[HISS] AsC₂SnTa₄ (P6̄m2, no. 187), (112̄0)-oriented surface, 8.1 Å thin film (remark: doubtful: it includes the strain energy of another functional's geometry): surface energy per unit area = 2.42 J/m²
[rev-vdW-DF2] InGa3TeSe2S (Pm): CBM effective mass = 0.10 m₀
[r²SCAN+rVV10] AlMn (Pm3̄m, no. 221), Ge_Al center, on 1 of 16 sublattice sites: density of states N(E) averaged over approximately EF ± 0.4 eV = 0.531 states/eV per atom, spin polarization near the Fermi level = -39.85 %, total spin moment per cell = 51.39 μB, highest spin magnetic moment among all atomic sites = 3.332 μB
[r2SCAN meta-GGA] Hf4Ru3Ir (I4/mmm), (100) surface, 9.1 Å film: surface energy per unit area = 2.17 J/m²
[HSE06 hybrid DFT] Mg₂Ni₃O₈ (C2/m, no. 12), Rh_Ni center (site 1 of 2), on 1 of 6 sublattice sites: computed widest DOS gap near the Fermi level EF = 1.853 eV, computed occupied-unoccupied gap = 1.853 eV, total spin moment per cell = 1 μB, highest spin magnetic moment among all atomic sites = 0.645 μB
[PBEsol+D3(BJ)] ordered ZnS₀.₅Se₀.₅ (Pmm2, no. 25), neutral Zn_S center (site 1 of 3), calculated in a cell of 24 atoms: computed widest DOS gap near the Fermi level EF = 1.294 eV, computed occupied-unoccupied gap = 0.000 eV
[HSE06 hybrid DFT] chalcopyrite As₂CdSi, W_Cd center, on 1 of 8 sublattice sites (remark: doubtful): computed widest DOS gap near the Fermi level EF = 0.850 eV [experiment: undoped As2CdSi (I-42d): band gap 1.55 eV]
[DFT (PBEsol)] SrIrRh2Ga4 (R-3m): volume per atom = 17.5 A^3/atom
[WC] CoNi₂Pt₃ (Cmmm, no. 65), (010)-oriented surface, 17.0 Å thin film: density of states N(E) averaged over approximately EF ± 0.2 eV = 1.285 states/eV per atom, spin polarization near the Fermi level = -53.28 %, highest spin magnetic moment among all atomic sites = 2.053 μB
[r2SCAN meta-GGA] ordered Zr₂Se₀.₂₅S₀.₇₅ (Imm2, no. 44): computed energy band gap = 0.00 eV
[mBEEF] GaIn₂P₂Sb (Imm2, no. 44), (010)-oriented surface, 6.3 Å thin film (remark: doubtful: it includes the strain energy of another functional's geometry): surface energy per unit area = 0.68 J/m²
[r2SCAN meta-GGA] Y2IrGa (P4/mmm), neutral Ir vacancy, 32-atom cell, from the pure elements: energy of formation = 1.27 eV
[DFT (PBEsol)] ZrPt6Ag (P4/mmm), neutral Pt vacancy (next to 4 Ag and 8 Pt), 32-atom cell, from the pure elements: energy of formation = 1.66 eV
[DFT (PBEsol)] Ag3As2O8 (P-1), neutral Li interstitial, 26-atom cell: density of states N(E) averaged over approximately EF ± 0.4 eV = 0.298 states/eV per atom
[DFT (PBEsol)] BaSr₂Zn₄ (Immm, no. 71): Debye temperature from elastic constants = 161.6 K
[DFT (PBEsol)] CaPtGeSi2 (I4mm): density of states N(E) averaged over approximately EF ± 0.2 eV = 0.268 states/eV per atom, isotropic shear modulus μ (Hill approximation) = 39.80 GPa, isotropic Young's modulus in the Voigt–Reuss–Hill (VRH) scheme = 106.0 GPa, single-crystal elastic constant C11 = 146.7 GPa, single-crystal elastic constant C12 = 73.19 GPa, single-crystal elastic constant C13 = 83.06 GPa
[r2SCAN meta-GGA] As₄HfNi₃PdTiZr (P1, no. 1), neutral Va_Ni center (4-fold site), 33-atom supercell, referenced to the pure elements: energy of formation = 1.01 eV
[DFT (PBEsol)] YTaO4 (Pmn21), (100) surface, 8.9 Å film: E_vac − E_CBM = 2.21 eV
[r2SCAN meta-GGA] InMg₇Sn₂ (I4/mmm, no. 139): density of states N(E) averaged over approximately EF ± 0.4 eV = 0.223 states/eV per atom
[DFT (PBEsol)] corundum-type O₃V₂, Pt_V center, on 1 of 16 sublattice sites (remark: doubtful): substitutional energy = 6.08 eV
[AM05] Br₅Cs₂MoO (I4mm, no. 107): highest spin magnetic moment among all atomic sites = 0.834 μB
[r2SCAN meta-GGA] Ga₄NiPd₃ (R3, no. 146), Mn_Ni center, on 1 of 4 sublattice sites: substitutional energy = 0.11 eV
[r²SCAN+D3(BJ)-ATM] Al2O3 (C2/c): volume per atom = 11.5 A^3/atom [experiment: Al2O3 (R-3c): volume 8.50 Å³/atom (diffraction)]
[r2SCAN meta-GGA] ordered LaP₀.₅As₀.₅ (P4/mmm, no. 123), (110)-oriented surface, 9.1 Å thin film: VBM depth below vacuum = 3.81 eV
[r2SCAN meta-GGA] Al₃La₂SiZn₄ (P4̄m2, no. 115), neutral Va_Si center, calculated in a cell of 40 atoms: average outward breathing displacement of the defect's nearest neighbours = -0.035 Å, maximum displacement of a host atom from its unrelaxed position = 0.065 Å
[HSEsol] LiAuS2 (C2/m), (010) surface, 12.4 Å film: computed energy band gap = 1.06 eV
[rev-vdW-DF2] α-Cl₂Mg, sheet, 1 ML: cleavage energy Ecl = 0.19 J/m²
[DFT-LDA] AsNTi₂ (R3m, no. 160), (112̄0)-oriented surface, 7.8 Å thin film: vacuum work function = 4.30 eV
[MACE-MPA-0 (machine-learned potential)] Co₃Cu₅ (R3̄m, no. 166): compression modulus = 155 GPa
[r²SCAN+SOC] SrPt4Ga2 (P42/mnm), (001) surface, 10.0 Å film (remark: doubtful): density of states N(E) averaged over approximately EF ± 0.2 eV = 0.369 states/eV per atom
[r2SCAN meta-GGA] ordered Cd₀.₆Zn₀.₄S₀.₆Se₀.₄ (Imm2, no. 44), (100)-oriented surface, 8.1 Å thin film: surface energy per unit area = 0.41 J/m²
[HSE06 hybrid DFT] CdO (R3m, no. 160), N_O center (site 1 of 3), on 1 of 12 sublattice sites (remark: doubtful: it includes the strain energy of another functional's geometry): substitutional energy = 5.12 eV